ordered TaSi0.5Ge0.5 [#47]; MACE-MPA-0 (machine-learned potential); cell volume per atom: 16.3 Å3/atom
chalcopyrite cadmium silicon diarsenide; DFT-PBE; lattice constant a: 5.978 Å; lattice constant c: 11.10 Å; crystal density: 4.863 g/cm3; avg. NN distance r_NN: 2.465 Å; minimum distance from As to its nearest neighbors: 2.396 Å; maximum first-shell As–neighbour separation r_max: 2.675 Å; vs observed: a = 5.884, c = 10.882 Å (chalcopyrite, 298 K), density 5.12 g/cm³ (chalcopyrite, 298 K, X-ray)
PtPdSe2S2, isolated sheet; AM05; ionisation energy: 5.16 eV
ordered NbS0.25Se1.75 [#156], -3% biaxial strain in the (0001) plane; DFT (LDA) (remark: doubtful); N(E) within ~0.4 eV of E_F: 0.680 states/eV per atom
Ru (ruthenium metal); GFN1-xTB (tight binding) (remark: without LO-TO splitting); highest optical phonon frequency at Γ: 198 cm⁻¹
Y3TlZnP4 [#215]; DFT-PBE; average electron effective mass: 0.68 m_0
Ti2IrPdSi4 [#6], +3% biaxial strain in the (001) plane; DFT (r2SCAN); maximum first-shell Si–neighbour separation r_max: 2.834 Å; ε_⊥ (normal to the (001) plane): -4.102 %
ordered Cd0.5Zn0.5Se0.5Te0.5 [#25], -2.4% biaxial strain in the (100) plane, other dimensions held; DFT-PBE; strain energy E_s: 12.51 meV per atom; mean in-plane stress (negative in compression): -2.777 GPa
CaCd2S3 [#65]; DFT-PBE; N(E) within ~0.2 eV of E_F: 0.166 states/eV per atom
β-carborundum; WC; relative energy E_rel (reference: P63mc structure): 0.46 meV per atom
ordered Ba0.5Sr0.5ZrO3 [#123]; PBE0@PBE; calculated E_g: 5.81 eV
ordered Hf0.5Zr0.5Cl4 [#3], +1.5% biaxial strain in the (001) plane; PBE+D3(BJ); lattice constant a: 6.286 Å; lattice constant b: 7.505 Å; lattice constant c: 6.304 Å; crystal density: 3.271 g/cm3; avg. NN distance r_NN: 2.389 Å; minimum distance from Cl to its nearest neighbors: 2.311 Å
ordered Mg0.4Zn0.6O [#119]; MACE-MPA-0+D3(BJ) (machine-learned potential); lowest q = 0 optical phonon frequency ν_opt (minus sign if imaginary): 94.43 cm⁻¹
NbAl [#141]; DFT-PBE; cell volume per atom: 16.9 Å3/atom
TiS (titanium(II) sulfide) [#187]; DFT-PBEsol; cell volume per atom: 14.3 Å3/atom; vs observed: TiS (R-3m): volume 14.86 Å³/atom (diffraction)
ordered Mg0.5Zn0.5Te [#115]; SCAN; formation energy from the elements: -0.71 eV atom⁻¹